{"compound": "Y5Ir2Bi", "space_group": "No. 140", "system": "compare: mixture", "method": "PBEsol against the same mixture relaxed again", "energy above the competing phase assemblage at the GGA-PBEsol level [meV/atom]": 22}
{"compound": "Tl2GeS4", "space_group": "No. 2", "method": "r2SCAN+rVV10", "net magnetization [μ_B/atom]": 0.00}
{"compound": "CdNiPtO4", "space_group": "No. 91", "system": "temperature: 300, grain: 50, mass of: Cd, mass: 200.6", "method": "Boltzmann equation in r2SCAN+U, with Cd's mass set to 200.6", "remark": "without scattering by spins", "average lattice thermal conductivity at room temperature (BTE, r2SCAN+U) with the atomic mass of one element changed [W m⁻¹ K⁻¹]": 10.79, "maximum directional κ_lat at room temperature from the phonon BTE with r²SCAN+U force constants and an artificial mass for one element [W m⁻¹ K⁻¹]": 12.14, "lattice thermal conductivity along the least conductive direction at room temperature (BTE, r2SCAN+U, atomic mass of one element modified) [W m⁻¹ K⁻¹]": 10.11, "r²SCAN+U Boltzmann-transport phonon thermal conductivity anisotropy factor (maximum/minimum) at room temperature with one element's atomic mass altered": 1.20, "mean lattice thermal conductivity κl at room temperature with all elements monoisotopic and one assigned a different mass (Boltzmann transport, r2SCAN with a Hubbard U) [W m⁻¹ K⁻¹]": 11.02, "κ_lat(300 K) along the a axis from the BTE with r2SCAN+U force constants and mass substitution on one element [W m⁻¹ K⁻¹]": 10.11}
{"compound": "Ga2Al4S9", "space_group": "No. 36", "method": "r2SCAN", "volume [Å³ per atom]": 28.3}
{"compound": "K6NaGeVO8", "space_group": "No. 4", "system": "temperature: 300", "method": "Boltzmann equation in PET-MAD, on a structure that the potential relaxed and DFT didn't", "coherence fraction κC/κL at room temperature (MLIP, BTE) [%]": 59.74, "four-phonon scattering fraction for heat-carrying phonons at room temperature (BTE, MLIP) [%]": 13.6, "MLIP-BTE mean free path Λ50 at 50% thermal conductivity accumulation at room temperature [nm]": 5.3, "κph(300 K) along a from Boltzmann transport with a machine-learned force field [W m⁻¹ K⁻¹]": 0.59, "lattice thermal conductivity along the b axis at room temperature from the Boltzmann transport equation with a machine-learning potential [W m⁻¹ K⁻¹]": 0.79, "lattice thermal conductivity κL in the c direction at room temperature from the phonon BTE with a machine learning interatomic potential [W m⁻¹ K⁻¹]": 0.65}
{"compound": "InTaO3", "space_group": "No. 160", "method": "r2SCANh", "remark": "without LO-TO splitting", "highest phonon wavenumber at q = 0 (without LO–TO splitting) [cm-1]": 550}
{"compound": "In3Sn3Sb2", "space_group": "No. 115", "system": "(110) face", "method": "r2SCAN", "surface energy γ [J m-2]": 0.50}
{"compound": "Cs4Ba3Bi(CO3)4SeF3", "space_group": "No. 6", "method": "HSE06 with spin-orbit coupling", "HSE06 spin-splitting energy ΔE at the CBM [meV]": 924, "coefficient of the k-linear term in the conduction-band-edge spin splitting calculated with HSE06 [eV Å]": 8.86, "Rashba-like share of the spin pattern at the bottom of the conduction band (HSE06 hybrid functional) [%]": 51, "single-axis share of the spin texture at the conduction band minimum in HSE06 [%]": 100, "HSE06-calculated overall uniaxial share of spin polarisation at the conduction band edge [%]": 100, "valley splitting energy at the top of the valence band with the HSE06 hybrid functional [meV]": 0.000}
{"compound": "Ni2Ir2Cu", "space_group": "No. 12", "method": "r2SCAN+rVV10", "bandwidth of hyperbolic dispersion [eV]": 0.00, "CIELAB chroma C*ab": 2, "lightness index L*": 88, "a*": -1, "b* value": 2, "smallest eigenvalue of the plasma frequency tensor [eV]": 3.64}
{"compound": "YBO3", "space_group": "R32", "method": "r2SCAN+rVV10", "D_calc [g cm⁻³]": 4.14, "ΔE vs. competing phases [meV/atom]": 70, "cohesive energy of the solid [eV/atom]": 7.20}
{"compound": "ZnBe3Te4", "space_group": "No. 215", "system": "(110) face", "method": "r2SCAN", "surface energy γ [J m-2]": 0.39}
{"compound": "ScHTe", "space_group": "No. 187", "method": "r2SCAN", "volume [Å³ per atom]": 16.7}
{"compound": "CsCaInS3", "space_group": "No. 15", "method": "vdW-DF3-opt2", "formation energy from the elements [eV/atom]": -1.33}
{"compound": "In4GaN5", "space_group": "No. 4", "system": "(100) face", "method": "r2SCAN+rVV10", "surface energy γ [J m-2]": 1.74}
{"compound": "(SOF3)(BF4)", "space_group": "No. 160", "method": "HSE06+D3", "calculated Eg [eV]": 7.35}
{"compound": "cubic BaSnO3", "space_group": "Pm-3m", "method": "phonons at Γ and the response to a field (r2SCAN)", "static dielectric constant εs (AMSET input)": 18.3, "effective polar-mode energy Epo [meV]": 56}
{"compound": "(NO)F·4HF", "space_group": "No. 9", "system": "(101) face", "method": "r2SCAN+rVV10", "surface energy γ [J m-2]": 0.23}
{"compound": "Cd3Zn5Br16", "space_group": "No. 5", "method": "r2SCAN", "shear modulus [GPa]": 4, "E [GPa]": 11}
{"compound": "NiGa12O19", "space_group": "No. 148", "method": "HSE06", "calculated smallest direct band-gap energy Eg,dir [eV]": 3.58, "calculated band-gap energy (incl. SOC) [eV]": 3.51}
{"compound": "BiBO3", "space_group": "No. 167", "method": "HSE06", "calculated Eg [eV]": 3.72}
{"compound": "YNiSb", "space_group": "R3m", "system": "temperature: 300", "method": "Boltzmann equation in PET-MAD, on a structure that the potential relaxed and DFT didn't", "average lattice thermal conductivity at room temperature from the Boltzmann transport equation with a machine-learned potential [W m⁻¹ K⁻¹]": 3.55, "lattice thermal conductivity (LTC) along the highest-LTC direction, MLFF-based BTE, 300 K [W m⁻¹ K⁻¹]": 3.61, "smallest eigenvalue of κ_lat (ML potential, phonon BTE, T = 300 K) [W m⁻¹ K⁻¹]": 3.42, "highest-to-lowest directional ratio of lattice thermal conductivity κl at room temperature obtained by solving the BTE with a machine learning potential (MLP)": 1.05, "orientation-averaged phonon thermal conductivity at room temperature excluding phonon-isotope scattering (BTE with MLIP force constants) [W m⁻¹ K⁻¹]": 3.60, "phonon ⟨Γ/ω⟩ at room temperature (MLIP, BTE) [%]": 1.00, "expt.": "YNiSb (F-43m): thermal conductivity = 2.3 W/(m K) (300 K, lattice part)"}
{"compound": "Mn2GeSi", "space_group": "No. 4", "method": "r2SCAN", "volume [Å³ per atom]": 12.6}
{"compound": "Hf2Mn3Ir", "space_group": "No. 166", "method": "r2SCAN", "remark": "the magnetic order is undecided", "net magnetization [μ_B/atom]": 0.00}
{"compound": "NaZnAlS3", "space_group": "No. 31", "method": "TASK", "calculated energy difference ΔEg between the smallest direct and fundamental band gaps in TASK [eV]": 0.06}
{"compound": "NaHg", "space_group": "No. 221", "method": "r2SCAN+rVV10", "formation energy from the elements [eV/atom]": -0.23, "expt.": "NaHg (Cmcm): formation enthalpy = -42.6 kJ/mol, or -0.221 eV/atom (298 K)"}
{"compound": "SnGeO4", "space_group": "No. 65", "system": "temperature: 300, grain: 20", "method": "Boltzmann equation in the hybrid HSE06", "HSE06-BTE ⟨κl⟩ at room temperature [W m⁻¹ K⁻¹]": 33.38, "lattice thermal conductivity along the least conductive direction at room temperature (BTE, HSE06) [W m⁻¹ K⁻¹]": 25.83, "ratio of largest to smallest principal lattice thermal conductivity at room temperature from the phonon Boltzmann equation at the HSE06 level": 1.55, "phonon ⟨Γ/ω⟩ at room temperature (HSE06, BTE) [%]": 1.06, "ratio of coherences' conductivity κC to total lattice thermal conductivity at room temperature (Boltzmann equation, HSE06) [%]": 0.85, "directionally averaged HSE06 κL at room temperature with 20 nm grains [W m⁻¹ K⁻¹]": 10.5}
{"compound": "AgCuWTe4", "space_group": "No. 23", "method": "r2SCAN", "volume [Å³ per atom]": 31.2}
{"compound": "NbRe5Te8", "space_group": "No. 1", "system": "temperature: 600, bands: hse06, carriers: holes, doping: 19", "method": "r2SCAN's bands fitted to HSE06's (with spin-orbit coupling)", "HSE06+SOC band gap of the bands used [eV]": 0.71}
{"compound": "epsilon-Ti2N", "method": "r2SCAN", "net magnetization [μ_B/atom]": 0.00}
{"compound": "Pd2H3", "space_group": "R-3c", "method": "r2SCAN", "ΔE vs. competing phases [meV/atom]": 90, "total density of states (TDOS) at EF [per eV per atom]": 0.18}
{"compound": "RhSeBr", "space_group": "No. 160", "method": "r2SCAN with the gap of HSE06, with independent particles", "k (film, λ = 365 nm)": 2.03, "optical constant n of the film at a wavelength of 365 nm": 3.42}
{"compound": "Be3GeSiON4", "space_group": "Imm2", "system": "(011) surface", "method": "r2SCAN", "remark": "may be polar", "surface energy γ [J m-2]": 2.66}